Formula, Symmetry, Case, Method, Remark, Result, experiment
FeNi, "Cm, no. 8", -2% biaxial strain parallel to (001), GGA-PBE, -, unit-cell edge length a 7.897 Å; b lattice parameter 3.474 Å; c 7.246 Å; ρ_calc 8.535 g/cm^3; avg. NN distance r_NN 2.466 Å; shortest center-to-vertex distance in the Fe coordination polyhedron 2.453 Å, "unstrained FeNi (tetrataenite, P4/mmm): density 8.275 g/cm³ (calculated from cell)"
Pd9FeMn2, "P4/mmm, no. 123", -, LDA, -, net magnetic moment μ 1.08 μ_B/atom, -
beta-NaFeO2-type zinc germanium nitride, -, -, GGA-PBE, -, E_form -0.16 eV/atom, -
Mg2GePBr3, "P4/mmm, no. 123", -, GGA-PBEsol, -, E_form -0.90 eV/atom, -
TiCrN2, P4/mmm, -, GGA-PBE, -, volume per atom 9.3 Å³ per atom, -
tetragonal barium titanate, "P4mm, no. 99", -0.5% strain applied along the [001] axis, GGA-PBEsol, without LO-TO splitting, highest-frequency Γ mode without LO–TO splitting 517 1/cm, "unstrained BaTiO3 (P4mm): highest zone-centre phonon 519 cm⁻¹ (polycrystal, Raman)"
AlTaZrC, "P-3m1, no. 164", -, r²SCAN, -, DOS within ~0.2 eV of E_F 0.314 states/eV per atom, -
GeSSe, "P3m1, no. 156", -, PBE+D3, doubtful: so small a gap may close between the k-points, calculated band-gap energy 0.07 eV, -
Mn4O3S3, "R32, no. 155", +3% biaxial strain parallel to (0001), GGA-PBE, -, unit-cell edge length a 5.660 Å; c 14.81 Å; ρ_calc 4.411 g/cm^3; avg. NN distance r_NN 2.122 Å; shortest center-to-vertex distance in the Mn coordination polyhedron 2.019 Å; longest Mn–neighbour distance in the first coordination sphere 2.266 Å, -
Sc2Ru3Ni3C2, P-4m2, -, GGA-PBE, -, unit-cell edge length a 3.972 Å; c 7.986 Å; ρ_calc 7.817 g/cm^3; avg. NN distance r_NN 2.137 Å; shortest center-to-vertex distance in the Ru coordination polyhedron 1.988 Å; longest Ru–neighbour distance in the first coordination sphere 2.082 Å, -
GeSi2O6, C2, -, GGA-PBEsol, -, unit-cell edge length a 8.657 Å; b lattice parameter 4.922 Å; c 5.522 Å; ρ_calc 3.174 g/cm^3; avg. NN distance r_NN 1.650 Å; angle β between the conventional lattice vectors a and c 90.65 degrees, -
SnCu3, "P63/mmc, no. 194", +1.5% strain applied along the [1-100] axis, MACE-MPA-0 (machine-learned potential), without LO-TO splitting, highest-frequency Γ mode without LO–TO splitting 195 1/cm, -
NbGa2, P6/mmm, -, LDA, -, wavenumber of the lowest-lying optical phonon at the Brillouin zone centre (negative if imaginary) 83.17 1/cm, -
InTi2N, "P63/mmc, no. 194", +3% strain applied along the [0001] axis, PET-OMAD-S (machine-learned potential), -, volume per atom 14.2 Å³ per atom, -
HfVS4, P-6m2, spins ferromagnetic, vdW-DF-C09, doubtful: it includes the strain energy of another functional's geometry, E_form -1.30 eV/atom, -
SnGe3S4, "Pm, no. 6", -, GGA-PBE, -, calculated minimum direct band gap 1.188 eV, "Ge0.75Sn0.25S (Pnma): smallest direct gap 1.43 eV (nanostructure, diffuse reflectance)"
β-cobalt, -, in the ferromagnetic phase, GGA-PBEsol, -, volume per atom 10.4 Å³ per atom, Co (Fm-3m): volume 11.17 Å³/atom (diffraction)
TiS, P63/mmc, -, r²SCAN, -, volume per atom 14.9 Å³ per atom, volume 15.18 Å³/atom (diffraction)
AlZn, "Pm-3m, no. 221", -, r²SCAN, -, DOS within ~0.2 eV of E_F 0.336 states/eV per atom; average band velocity magnitude at E_F 17.65 10⁵ m/s, -
BST50, "Cm, no. 8", sheared by +1.8% between the [100] and [010] axes, LDA, -, calculated minimum direct band gap 2.553 eV, "BaSrTi2O6 (alloy, Pm-3m): smallest direct gap 3.96 eV (film, optical transmittance)"
Ge4S6TeSe, "Pm, no. 6", -, PBE+D3(BJ), -, calculated band-gap energy 0.00 eV, -
Na4SSe, "P4/mmm, no. 123", +2% biaxial strain parallel to (001), GGA-PBEsol, -, wavenumber of the lowest-lying optical phonon at the Brillouin zone centre (negative if imaginary) 109.0 1/cm, -
Sr3Ba3Cs2, "R3m, no. 160", -1% strain applied along the [0001] axis, GGA-PBE, -, calculated band-gap energy 0.00 eV, -
Mn2CaO4, "C2/c, no. 15", -, GGA-PBE, -, hole conductivity effective mass (directional harmonic mean) 1.874 m_e; largest single-site spin moment (m_max) 3.484 μ_B, "Mn2CaO4 (orthorhombic, Pbcm): ordered moment 3.6 μB (for Mn, 4.2 K)"